- (0 1 0) monoclinic ordered In$_{0.75}$Ga$_{0.25}$N surface in Cm, #8, 6.9 Å slab: HSEsol calculated smallest direct gap 1.634 eV
- (0 0 1) B27 titanium monosilicide surface, 12.3 Å slab: MS2 (remark: doubtful: it includes the strain energy of another functional's geometry) surface energy 2.58 J/m2
- cubic Zr$_{4}$C$_{3}$N in Pm$\bar{3}$m, #221: MACE-MPA-0 (machine-learned potential) bulk modulus 269 GPa
- cubic aluminium antimonide: PBE lattice constant a 6.232 Å, density 4.082 g/cm³, mean distance to the nearest neighbour 2.698 Å, mean distance from Sb to its 4 nearest neighbours 2.698 Å [lab value: a = 6.138 Å (zincblende, 300 K), density 4.26 g/cm³ (cubic, 298 K)]
- monoclinic SnSSe in C2/m, #12, 2D slab, 1 monolayer: rev-vdW-DF2 ionization potential 6.29 eV
- monoclinic ordered W$_{0.5}$Mo$_{0.5}$Te$_{2}$ in Cm, #8: rev-vdW-DF2 (remark: doubtful) electron effective mass 0.51 m_e
- C54-titanium disilicide: PBE volume 14.2 Å³/atom [lab value: volume 14.14 Å³/atom (diffraction)]
- monoclinic SnVS$_{4}$ in P2/m, #10, 2D slab, 2-layer: HSE06 magnetic moment 0.17 μB/atom